Simulation summary

We ran DFT (PBE) on VGaO4 in Pmc2_1, no. 26 and found that its V/N is 11.5 Å³/atom.
When ReNbS2Se2 in P-6m2, no. 187 (+1.5% biaxial strain parallel to (0001)) is calculated with r2SCAN+D3(BJ), the V/N is 20.5 Å³/atom.
We ran DFT (PBEsol) on PtSn4 in Ccce (-2% biaxial strain in the (001) plane) and found that its V/N is 22.8 Å³/atom. Experimentally, unstrained PtSn4 (Ccce) has a volume of 23.39 Å³/atom (diffraction).
We ran r2SCAN meta-GGA on ordered InP0.25Sb0.75 in P3m1, no. 156 (+0.8% biaxial strain parallel to (0001)) and found that its density of states N(E) averaged over approximately EF ± 0.2 eV is 0.036 states/eV per atom.
When K2Mg2SbBi in P4mm is calculated with DFT (PBE), the single-crystal elastic constant C33 is 31.48 GPa and the single-crystal elastic constant C44 is 10.81 GPa.
We ran DFT (PBE) on B20 CoSi in P2_13, no. 198 and found that its cell length a is 4.431 Å, its ρ is 6.646 g cm⁻³ and its mean distance to the closest neighbouring atom is 2.316 Å. Experimentally, it has a = 4.443 Å (FeSi type (B20)) and a density of 6.6 g/cm³ (cubic).
We ran r2SCAN meta-GGA on VNb4TiN6 in Pmm2, no. 25 (pressure: 8 GPa) and found that its maximum first-shell V–neighbour separation r_max is 2.164 Å and its ΔV/V is -2.385 %.
When rock-salt NaBr in Fm-3m (-2.4% biaxial strain in the (001) plane) is calculated with GW (G₀W₀@PBE), the calculated Eg (direct) is 6.847 eV. As measured, unstrained NaBr (NaCl structure, Fm-3m) has a band gap of 7.5 eV.
When Sn4Ni3Co3S4 in Cm, no. 8 (-0.8% biaxial strain parallel to (001)) is calculated with DFT (PBEsol), the calculated electronic band gap is 0.00 eV.
We ran rigid-ion Morse (force field) on SnTiCa2O6 in P4/mmm, no. 123 and found that its polycrystalline shear modulus in the Voigt-Reuss-Hill approximation is 98.54 GPa, its aggregate Young's modulus Y (VRH) is 247.2 GPa, its single-crystal elastic constant C11 is 302.4 GPa, its single-crystal elastic constant C12 is 104.3 GPa, its single-crystal elastic constant C13 is 99.02 GPa and its single-crystal elastic constant C33 is 300.7 GPa.
When GeScBiTe4 in F222, no. 22 is calculated with DFT (PBEsol), the V/N is 30.7 Å³/atom.
When LiNi2InF8 in I422 is calculated with MACE-MPA-0 (machine-learned potential) (remark: without LO-TO splitting), the top zone-centre optical mode is 490 cm^-1.
When a 2D form of MnBr2 is calculated with r2SCAN meta-GGA (remark: not the ground state), the mean distance to the closest neighbouring atom is 2.695 Å, the geometric thickness (center to center of the outermost atoms) is 3.017 Å, the cell length a is 3.868 Å and the ⟨dNN⟩ (Mn site, 6-fold coordination) is 2.695 Å.
We ran DFT (PBEsol) on NbNO in C2/m and found that its V/N is 13.4 Å³/atom. As measured, NbNO (P21/c) has a volume of 10.65 Å³/atom (diffraction).
When MgCdZn8Se10 in P3m1 (+1.5% biaxial strain in the (10-10) plane) is calculated with DFT (PBEsol), the average electron effective mass is 0.09 mₑ.
When a 2D form of ZnPbTe2 (isotropic in-plane strain of +0.5%) is calculated with DFT (PBE), the electron affinity (EA) is 4.40 eV.